Simulation summary

[MACE-MPA-0 (machine-learned potential)] ordered In₀.₅Ga₀.₅P₀.₅As₀.₅ (Pmn2₁, #31): formation energy per atom = -0.31 eV per atom
[DFT-r2SCAN] C1 Cr2 Sr4 (I4₁/amd, #141) (remark: not the ground state): formation energy per atom = 0.50 eV per atom
[PET-OMat-S (machine-learned potential)] Zr3Pt4As4 (I-42m): formation energy per atom = -0.79 eV per atom
[DFT-r2SCAN] B1 Hf5 Sn3 (P6₃/mcm, #193): formation energy per atom = -0.59 eV per atom
[DFT-PBEsol] ScBiGa2O6 (P-3): formation energy per atom = -2.19 eV per atom
[DFT-PBEsol] As2 B7 P1 Sb4 (R3m, #160): formation energy per atom = 0.24 eV per atom
[r2SCAN+D3(BJ)] Hf2 Pt1 S6 (R3̄, #148): formation energy per atom = -1.35 eV per atom
[DFT-PBEsol] L12 triuranium silicide: formation energy per atom = -0.21 eV per atom; vs measured: U3Si (I4/mcm): formation enthalpy -100 kJ/mol (fluorine bomb calorimetry)